DFT results

Ge1 Li2 Pb1 S3 Se1 in Cm, #8, (0 1 0) face, 18.4 Å thick film / HSE03 / calculated direct band gap: 2.798 eV
MgTeMoO6 in P21212, sheet, 1 layer / HISS+SOC / calculated direct band gap: 5.029 eV / hole effective mass m_h* harmonically averaged over directions: 2.568 m_e
dithallium tritelluride in C2/c, #15, (0 1 0) face, 12.9 Å thick film / DFT-r2SCAN / calculated direct band gap: 1.017 eV [expt.: bulk Tl2Te3 (C2/c): band gap = 0.68 eV]
As2 Ga5 P1 Sb2 in I-4m2, #119 / DFT-HSE06 / calculated direct band gap: 0.802 eV
Br1 I1 Li2 in Cm, #8, (0 1 0) face, 6.5 Å thick film / HISS / calculated direct band gap: 5.857 eV
Ba2 Br2 Hg1 O2 in C2/m, #12, (0 1 0) face, 10.6 Å thick film / HISS+SOC / calculated direct band gap: 4.904 eV
As1 O5 Ta1 in P4/n, #85, (1 0 0) face, 13.3 Å thick film / DFT-HSE06 / calculated direct band gap: 4.587 eV
BaAs3 in P21/c, (100) surface, 12.9 Å film / DFT-HSE06 / calculated direct band gap: 1.747 eV
I5 In1 Tl4, (010) film, approximately 10 Å thick / HISS / calculated direct band gap: 2.610 eV
In1 Na1 Se2 in R-3m, #166, (11-20) face, 4.0 Å thick film / DFT-r2SCAN / calculated direct band gap: 2.686 eV
Li2CaBr4 in C2/m, (110) surface, 8.1 Å film / HISS / calculated direct band gap: 6.156 eV
As1 Cl1 Sr2 in R-3m, #166, (11-20) face, 8.9 Å thick film / HISS / calculated direct band gap: 1.730 eV
La2 O1 S2, (010) film, thickness: approx. 8 Å, indexing: ordered cell / DFT-HSE06 / calculated direct band gap: 3.110 eV
C4 Ru1 Sr3 in C2/m, #12, (0 1 0) face, 3.7 Å thick film / DFT-HSE06 / calculated direct band gap: 1.022 eV
Ca2Ge3O8 in C2/m, (110) surface, 15.4 Å film / HISS / calculated direct band gap: 5.854 eV
Cd3ZnSTe3 in R3m, (11-20) surface, 4.4 Å film / HSE12 / calculated direct band gap: 3.176 eV
Ba4 Br1 Sb1 Te2 in I4/mmm, #139, (1 0 0) face, 3.4 Å thick film / HISS / calculated direct band gap: 1.461 eV
Al6 As1 Sb5 in C2, #5, (1 0 0) face, 12.9 Å thick film / PBEsol+D3 / calculated direct band gap: 0.644 eV
Ba1 Bi1 H1 Mg1 in P4/nmm, #129, (1 0 1) face, 8.4 Å thick film / MS-B86bl / calculated direct band gap: 1.315 eV
Bi1 Sb1 Sr1 Zn1 in I4/mmm, #139, (1 0 0) face, 4.5 Å thick film / HISS+SOC / calculated direct band gap: 0.700 eV
B1 In1 P2 in R3m, #160, (11-20) face, 7.3 Å thick film / HISS / calculated direct band gap: 1.936 eV
Al4PAs3 in P3m1 / DFT-PBEsol / calculated direct band gap: 1.740 eV
W3MoS7Se in Pm, sheet, 1 layer / DFT (LDA) / calculated direct band gap: 1.702 eV
SrH2PbO2Br2 in Cm / sX-LDA / calculated direct band gap: 3.919 eV
BaSiF6 in Fm-3m, (110) surface, 15.1 Å film / HSE12+SOC / calculated direct band gap: 7.539 eV
Ba1 Cu2 Hf1 Se4 in I222, #23, (1 0 0) face, 12.6 Å thick film / sX-LDA / calculated direct band gap: 2.172 eV
Pb3 Se1 Sn2 Te4 in I4/mmm, #139, (1 1 0) face, 6.3 Å thick film / DFT-r2SCAN / calculated direct band gap: 0.858 eV
Bi1 Cs2 I6 In1 in R-3, #148, (10-10) face, 5.1 Å thick film / DFT-PBEsol / calculated direct band gap: 0.994 eV
Ga2AlAs3 in Cc / HLE16 / calculated direct band gap: 1.151 eV
h-BN in P63/mmc, sheet, 3 layers / DFT (LDA) / calculated direct band gap: 4.577 eV [expt.: BN (hexagonal (h-BN), P63/mmc): smallest direct gap = 6.45 eV (film, doped, 300 K, photocurrent excitation spectroscopy)]
CdI2-type calcium iodide in P-3m1, #164, sheet, number of layers: 2 / GW (G0W0 from PBEsol) / calculated direct band gap: 6.827 eV
La1 Li2 Na1 P2 in P-3m1, #164, (11-20) face, 6.4 Å thick film / DFT-PBEsol / calculated direct band gap: 0.839 eV